- VMoN2 (P-6m2), (11-20) face, 8.4 Å thick film: HSE calculated band gap 0.00 eV
- MgY2Ag, (110) thin film, thickness of about 10 Å, with substitution of the outermost Ag by Au: HSE calculated band gap 0.00 eV
- MgYAl, (10-10) thin film, with a thickness of about 9 Å: GGA-PBEsol calculated band gap 0.00 eV
- Ca4Ag2Ga (R-3m), (0001) face, 8.3 Å thick film: optPBE-vdW calculated band gap 0.00 eV
- HfMo2N3 (P6_322), (10-10) face, 4.3 Å thick film: GGA-PBEsol calculated band gap 0.00 eV
- IrRuRh3Pt2 (Cm): r2SCAN+SOC calculated band gap 0.00 eV
- Ti8Fe3CoIn4 (P1): HSE03 calculated band gap 0.00 eV
- VSn2S4Se2 (C2/m), ultrathin sheet, 1L: rev-vdW-DF2 (remark: doubtful: the cells may differ in a second way, such as a distortion that only some of them made, so their differences needn't come from the stated change) calculated band gap 0.00 eV
- indium monotelluride (I4/mcm), (101) face, 8.1 Å thick film: HSE calculated band gap 0.62 eV; vs experiment: bulk InTe (I4/mcm): band gap 0.22 eV (polycrystal, optical absorption)
- VPdAu (I4mm): HSEsol calculated band gap 0.00 eV
- CuMnGaSeS2 (P1): r²SCAN (remark: not the ground state) calculated band gap 0.75 eV
- Pb2SnSTe2 (P-3m1), (11-20) face, 6.6 Å thick film: SG4 calculated band gap 0.00 eV
- Ti2Pt3Cu3 (R32), (10-10) surface, 8.1 Å film: HSE calculated band gap 0.00 eV
- Mg2InN (R-3m), (11-20) face, 4.8 Å thick film: HSE calculated band gap 0.00 eV
- TiMnSb (P4/nmm), (001) surface, 18.1 Å film: GAM calculated band gap 0.00 eV
- Hf2Co6B, (111) thin film, ~9 Å thick, indexed on the ordered crystal's axes, outermost Co replaced by Ir: vdW-DF-cx calculated band gap 0.00 eV
- Zr2AuAg (P4/mmm), (110) surface, 6.5 Å film: r2SCAN+SOC calculated band gap 0.00 eV
- Rh2CuAl3 (P4/mmm), (101) surface, 11.2 Å film: HSE calculated band gap 0.00 eV
- BaSrBi2O6 (Cm): GGA-PBEsol calculated band gap 0.15 eV
- SrZnBiSb (I4/mmm): HSE calculated band gap 0.00 eV
- CoPdNi3 (Cm), (010) face, 5.1 Å thick film: HSE calculated band gap 0.00 eV
- WMo3ReS10 (Cm): HSE06+D3(BJ) calculated band gap 0.00 eV
- Mg4SeTe3 (Amm2): PBEsol+D3(BJ) calculated band gap 1.84 eV
- YAu, (100) thin film, thickness of about 11 Å, with substitution of the outermost Au by Ag: DFT-LDA calculated band gap 0.00 eV
- ZnHgAs4 (F222): HSE (remark: doubtful) calculated band gap 0.32 eV
- In8Sn3 (C2/m), (110) face, 8.7 Å thick film: HISS calculated band gap 0.00 eV
- Sc4InBiN2 (P-6m2): GGA-PBEsol calculated band gap 0.00 eV
- MgCuP (P6_3mc), (10-10) face, 6.8 Å thick film: sX-LDA calculated band gap 0.53 eV
- Ba3Cu2O5 (Immm), (010) face, 6.1 Å thick film: HSE12s+SOC calculated band gap 1.08 eV
- In4PAs3 (Pmn21), (100) surface, 6.4 Å film: GGA-PBEsol calculated band gap 0.41 eV
- CsHgFCl2 (P2_1/m), (010) face, 4.5 Å thick film: HSE (remark: doubtful: the cells may differ in a second way, such as a distortion that only some of them made, so their differences needn't come from the stated change) calculated band gap 4.95 eV
- CsRbCa2H6 (Fm-3m): HSEsol calculated band gap 4.17 eV